First-principles data

1. Au$_4$Al [P2$_1$3, #198]: r²SCAN heat of formation -0.2 eV/atom
2. Mg$_3$RhCu$_2$, (110) surface slab, t ≈ 9 Å, outermost Mg atoms replaced with Zn: WC (remark: doubtful) density of electronic states g(E) within roughly 0.2 eV on either side of the Fermi level 0.505 states/eV per atom
3. Cu7Zn2, (10-10) film, about 12 Å thick, with Ag for the outermost Cu: GGA-PBEsol workfunction 4.8 eV
4. Hf$_6$RuIn$_2$ [P$\bar{6}$2m, #189], neutral $\mathrm{Ru_{Hf}}$ defect (13-fold site), 27-atom supercell: GGA-PBEsol density of electronic states g(E) within roughly 0.4 eV on either side of the Fermi level 0.936 states/eV per atom
5. Ca2Pt4ZnSn3 [P-4m2]: rev-vdW-DF2 density of electronic states g(E) within roughly 0.4 eV on either side of the Fermi level 0.521 states/eV per atom
6. CoFe(010) surface [Cmme, #67], 5.9 Å slab: DFT-LDA workfunction 5.0 eV
7. ordered Ge$_{0.75}$Si$_{0.25}$C(010) surface [Cm, #8], 6.5 Å slab: r²SCAN workfunction 4.8 eV
8. gamma-indium monoselenide, $\mathrm{Ga_{Se}}$ defect (site 2 of 2), substitution level 1/14: PET-OMat-S+D3(BJ) (machine-learned potential) ΔE$_{sub}$ 2.6 eV
9. LaCoPdSb$_2$(110) surface [P4/nmm, #129], 6.8 Å slab: PBEsol+DMFT highest long-lived on-site d-electron moment in the paramagnetic (PM) phase 0.505 μB, largest instantaneous d-electron local moment 1.483 μB, quasiparticle mass enhancement 1/Z 1.407
10. VMo$_4$ [R$\bar{3}$m, #166]: HSE density of electronic states g(E) within roughly 0.4 eV on either side of the Fermi level 0.407 states/eV per atom
11. Ti$_3$SnC [Cmcm, #63], neutral $\mathrm{Sn_{C}}$ defect, 30-atom supercell: OFR2 (remark: doubtful: the average over energy may be far from the value at the Fermi level itself, and can even change the other way) density of electronic states g(E) within roughly 0.4 eV on either side of the Fermi level 0.684 states/eV per atom
12. PtAg$_5$(10$\bar{1}$0) surface [P$\bar{6}$2m, #189], 12.8 Å slab: DFT-LDA density of electronic states g(E) within roughly 0.2 eV on either side of the Fermi level 0.297 states/eV per atom
13. WTiO$_4$, (110) surface slab, ~7 Å thick ({100} of the parent tetragonal lattice), outermost O replaced by Te: r²SCAN workfunction 4.6 eV
14. kesterite-type Cu$_2$ZnGeTe$_4$, $\mathrm{Sc_{Zn}}$ defect, substitution level 1/4: PET-OMat-S (machine-learned potential) ΔE$_{sub}$ -1.0 eV
15. Ba$_4$AuPSeS [Pm, #6]: HSE volume per atom 36 Å³/atom
16. Y$_2$V$_2$O$_7$ [C2/m, #12], $\mathrm{N_{O}}$ defect (site 3 of 3), substitution level 1/21: r²SCAN lattice parameter along the a axis 6.735 Å, cell length b 9.379 Å, lattice constant c 5.106 Å, ⟨d$_{NN}$⟩ at the dopant site 1.681 Å, atomic volume change ΔΩ/Ω$_0$ 0.001 %
17. KTaN$_2$(110) surface [I$\bar{4}$2d, #122], 6.1 Å slab: HSE calculated smallest valence-to-conduction band gap at the same k-point 1.657 eV [experiment: bulk KTaN2 (Pbca): band gap 2.5 eV (powder, diffuse reflectance)]
18. CsIrS2 [P63/mmc], As substituting for S, 1 in 16: HSE (remark: doubtful: the cells may be in different spin or electronic states, so their differences needn't come from the stated change) calculated largest gap near E$_F$ 0.953 eV, calculated energy separation between the highest filled and lowest empty states 0.534 eV, net magnetic moment of the simulation cell (spin only) 1 μB, maximum atom-resolved spin moment 0.219 μB
19. Ba$_2$SrMg [P4mm, #99]: MACE-MPA-0 (machine-learned potential) C$_{44}$ 10.57 GPa, Hill-averaged Poisson ratio 0.231, longitudinal acoustic velocity (polycrystalline average) 2.773 km s⁻¹, transverse acoustic velocity v$_T$ in polycrystalline form 1.640 km s⁻¹, Debye temperature from elastic constants 147.1 K
20. Cs2SnBr4I2 [I4/mmm], (100) surface, 4.0 Å film: GGA-PBEsol surface energy per unit area 0.1 J m⁻²
21. Ti$_2$MoAu [Fm$\bar{3}$m, #225], neutral $\mathrm{V_{Au}}$ defect, 32-atom supercell: r2SCAN-L density of electronic states g(E) within roughly 0.4 eV on either side of the Fermi level 0.818 states/eV per atom
22. WTi$_3$Mo$_2$C$_6$(100) surface [C2/m, #12], 4.6 Å slab: HSE density of electronic states g(E) within roughly 0.2 eV on either side of the Fermi level 0.324 states/eV per atom
23. FeMn$_2$S$_4$ [Cm, #8], neutral $\mathrm{Fe_{Mn}}$ defect (4-fold site), 28-atom supercell: GGA-PBEsol mean radial shift ⟨Δr⟩ of the defect's first neighbours (negative if inward) -0.105 Å, displacement d$_{max}$ of the most displaced host atom 0.329 Å
24. LaZnSi [P6$_3$/mmc, #194], $\mathrm{Ge_{Si}}$ defect, substitution level 1/12: vdW-DF3-opt2 (remark: doubtful: it includes the strain energy of another functional's geometry) ΔE$_{sub}$ -0.2 eV